When a neutral Sn interstitial in Li2SnGeS4 [Cm] (32-atom cell) is calculated with r2SCAN+SOC, the calculated maximum bandgap in the neighbourhood of the Fermi energy is 0.943 eV and the calculated HOMO-LUMO energy gap ΔEHL is 0.943 eV.
We ran LC-ωPBE+SOC on a neutral Se vacancy (next to 4 Pb and 2 Sn) in PbSnSeTe [Pmm2] (32-atom cell) and found that its calculated maximum bandgap in the neighbourhood of the Fermi energy is 2.785 eV and its calculated HOMO-LUMO energy gap ΔEHL is 2.785 eV.
We ran r2SCAN+rVV10 on a Sb-for-Te substitution (site 1 of 3) in ordered PbSe₀.₃₇₅Te₀.₆₂₅ [No. 10] (1 of 10 replaced) and found that its calculated maximum bandgap in the neighbourhood of the Fermi energy is 0.608 eV and its calculated HOMO-LUMO energy gap ΔEHL is 0.000 eV.
We ran DFT-PBEsol on a neutral interstitial H atom in O₆P₂Pb [No. 14] (72-atom host supercell) and found that its calculated maximum bandgap in the neighbourhood of the Fermi energy is 4.049 eV and its calculated HOMO-LUMO energy gap ΔEHL is 0.069 eV.
When Cu₂S₂Se₂SiZn [No. 42] is calculated with OFR2, the calculated maximum bandgap in the neighbourhood of the Fermi energy is 0.905 eV and the calculated HOMO-LUMO energy gap ΔEHL is 0.905 eV.
We ran DFT-HSE06 on a neutral C vacancy defect in Au₃C₆KN₆Ni [No. 149] (34-atom host supercell) and found that its calculated maximum bandgap in the neighbourhood of the Fermi energy is 2.693 eV, its calculated HOMO-LUMO energy gap ΔEHL is 2.693 eV, its total spin moment per cell is 6 Bohr magnetons and its highest spin moment of any atom is 1.733 Bohr magnetons.
When a Ge-for-O substitution (4-fold site) in Ca₂Ga₂O₅ [No. 46] (1 of 20 replaced) is calculated with DD-r2SCANH, the calculated maximum bandgap in the neighbourhood of the Fermi energy is 3.138 eV, the calculated HOMO-LUMO energy gap ΔEHL is 3.138 eV, the total spin moment per cell is 2 Bohr magnetons and the highest spin moment of any atom is 0.630 Bohr magnetons.
When InGa4P3As2 [I-4m2] is calculated with DFT-r2SCAN, the calculated maximum bandgap in the neighbourhood of the Fermi energy is 1.296 eV and the calculated HOMO-LUMO energy gap ΔEHL is 1.296 eV.
When a Sn-for-As substitution in AsS₂Sb₂ [No. 12] (1 of 6 replaced) is calculated with r2SCAN+rVV10, the calculated maximum bandgap in the neighbourhood of the Fermi energy is 0.260 eV and the calculated HOMO-LUMO energy gap ΔEHL is 0.000 eV.
When a Bi-for-Te substitution (site 1 of 2) in S₄Te₂W₃ [No. 8] (1 of 6 replaced) is calculated with HSE06+D3(BJ) (remark: doubtful: the cell isn't fully relaxed), the calculated maximum bandgap in the neighbourhood of the Fermi energy is 0.672 eV, the calculated HOMO-LUMO energy gap ΔEHL is 0.304 eV, the total spin moment per cell is 1 Bohr magnetons and the highest spin moment of any atom is 0.210 Bohr magnetons.
We ran MS0 on a Cd-for-Li substitution (site 2 of 2) in CaCl₆Li₂Pb [No. 146] (1 of 8 replaced) and found that its calculated maximum bandgap in the neighbourhood of the Fermi energy is 2.763 eV and its calculated HOMO-LUMO energy gap ΔEHL is 0.589 eV.
We ran DFT-HSE06 on a Mn-for-Fe substitution in Cs₄F₁₂Fe₂KLi [No. 166] (1 of 4 replaced) (remark: doubtful) and found that its calculated maximum bandgap in the neighbourhood of the Fermi energy is 3.753 eV.
We ran HISS on a Sn-for-Ge substitution in chalcopyrite As₂GeZn (1 of 8 replaced) and found that its calculated maximum bandgap in the neighbourhood of the Fermi energy is 1.430 eV and its calculated HOMO-LUMO energy gap ΔEHL is 1.430 eV. Measurements on undoped As2GeZn (I-42d) find a band gap of 1.15 eV.
When cubic Mg₃N₂ is calculated with DD-r2SCANH, the calculated maximum bandgap in the neighbourhood of the Fermi energy is 3.540 eV and the calculated HOMO-LUMO energy gap ΔEHL is 3.540 eV. In the lab, Mg3N2 (Ia-3) shows a band gap of 2.8 eV.
We ran DFT-HSE06 on Bi₃O₇Ta [No. 20] and found that its calculated maximum bandgap in the neighbourhood of the Fermi energy is 3.400 eV and its calculated HOMO-LUMO energy gap ΔEHL is 3.400 eV.
When Se substituting for Te in NaLiTe [Pnma] (1 in 8) is calculated with DFT-HSE06, the calculated maximum bandgap in the neighbourhood of the Fermi energy is 3.180 eV and the calculated HOMO-LUMO energy gap ΔEHL is 3.180 eV.
When Ba₂NbO₆Tl [No. 12] is calculated with DFT (LDA), the calculated maximum bandgap in the neighbourhood of the Fermi energy is 2.046 eV and the calculated HOMO-LUMO energy gap ΔEHL is 2.046 eV.
We ran DFT (LDA) on a sheet of Te2As2Se and found that its calculated maximum bandgap in the neighbourhood of the Fermi energy is 0.638 eV and its calculated HOMO-LUMO energy gap ΔEHL is 0.638 eV.
When zinc-blende CdS [F-43m] is calculated with HSE06@PBE, the calculated maximum bandgap in the neighbourhood of the Fermi energy is 2.108 eV and the calculated HOMO-LUMO energy gap ΔEHL is 2.108 eV. As measured, it has a band gap of 2.42 eV (sphalerite, 298 K).
We ran B3PW91 on a neutral Mg vacancy defect in BaFMgP [No. 129] (64-atom host supercell) and found that its calculated maximum bandgap in the neighbourhood of the Fermi energy is 2.001 eV, its total spin moment per cell is 2 Bohr magnetons and its highest spin moment of any atom is 0.159 Bohr magnetons.
We ran DFT-PBEsol on CaCl₃K [No. 63] and found that its calculated maximum bandgap in the neighbourhood of the Fermi energy is 5.253 eV and its calculated HOMO-LUMO energy gap ΔEHL is 5.253 eV.
We ran DFT-r2SCAN on a neutral Ti antisite on the Si site in O₈SiTi₃ [No. 10] (48-atom host supercell) and found that its calculated maximum bandgap in the neighbourhood of the Fermi energy is 2.029 eV and its calculated HOMO-LUMO energy gap ΔEHL is 2.029 eV.
We ran HSE06@PBE on Bi substituting for P in K2BaMgP2O8 [P-3m1] (1 in 6) (remark: doubtful) and found that its calculated maximum bandgap in the neighbourhood of the Fermi energy is 3.810 eV.
When Ge substituting for P in BaThP2O8 [C2/c] (1 in 8) is calculated with DFT-r2SCAN, the calculated maximum bandgap in the neighbourhood of the Fermi energy is 4.852 eV and the calculated HOMO-LUMO energy gap ΔEHL is 0.876 eV.
We ran DFT (LDA) on a Tl-for-Ga substitution in AlGaIn₂S₆ [No. 15] (1 of 4 replaced) and found that its calculated maximum bandgap in the neighbourhood of the Fermi energy is 0.993 eV and its calculated HOMO-LUMO energy gap ΔEHL is 0.993 eV.
We ran DFT-HSE06 on a S-for-O substitution in Ba₂BiKO [No. 10] (1 of 6 replaced) and found that its calculated maximum bandgap in the neighbourhood of the Fermi energy is 0.773 eV and its calculated HOMO-LUMO energy gap ΔEHL is 0.773 eV.
When a Cr-for-W substitution in a sheet of ordered W₀.₅Mo₀.₅Te₂ (1 of 6 replaced) is calculated with DFT-r2SCAN, the calculated maximum bandgap in the neighbourhood of the Fermi energy is 0.885 eV and the calculated HOMO-LUMO energy gap ΔEHL is 0.885 eV.
When Pb substituting for Ba (4-fold site) in LiBa2ReN4 [P21/m] (1 in 8) is calculated with MN15, the calculated maximum bandgap in the neighbourhood of the Fermi energy is 4.166 eV and the calculated HOMO-LUMO energy gap ΔEHL is 4.166 eV.
When a Sn-for-Ge substitution (next to 1 Al and 3 Ge) in AlGeP [No. 156] (1 of 8 replaced) is calculated with PBEsol+D3, the calculated maximum bandgap in the neighbourhood of the Fermi energy is 0.335 eV and the calculated HOMO-LUMO energy gap ΔEHL is 0.335 eV.
We ran DFT-PBEsol on a Gd-for-Pb substitution in rocksalt PbSe (1 of 16 replaced) and found that its calculated maximum bandgap in the neighbourhood of the Fermi energy is 0.274 eV and its calculated HOMO-LUMO energy gap ΔEHL is 0.000 eV. Experimentally, undoped PbSe (cubic, Fm-3m) has a band gap of 0.28 eV (direct).
We ran DFT-r2SCAN on a P-for-S substitution in ordered BeS₀.₅Se₀.₅ [No. 115] (1 of 16 replaced) and found that its calculated maximum bandgap in the neighbourhood of the Fermi energy is 2.326 eV and its calculated HOMO-LUMO energy gap ΔEHL is 0.279 eV.
When GeLi₄Mg₂Si [No. 35] is calculated with DFT-HSE06, the calculated maximum bandgap in the neighbourhood of the Fermi energy is 0.392 eV and the calculated HOMO-LUMO energy gap ΔEHL is 0.392 eV.